When Fe2BeAl3 (Fd-3m, No. 227) is calculated with r²SCAN, the density is 4.45 g/cm³, the energy above competing phases is 42 meV/atom, the cohesive energy is 4.19 eV/atom and the states at Fermi level is 0.48 per eV per atom. We ran r²SCAN on manganese(III) arsenate (P21/c, No. 14) and found that its shear modulus is 46 GPa and its Young's modulus is 115 GPa. When CdZn3In4Ge4N12 (P1, No. 1) is calculated with DD-r2SCANH with spin-orbit coupling, the excess of the least direct gap over the band gap by DD-r2SCANH is 0.00 eV. We ran r²SCAN on AlB2-type MgB2 (P6/mmm) and found that its formation energy is -0.18 eV per atom. Measurements on it find a formation enthalpy of -51.5 kJ/mol (calorimetry).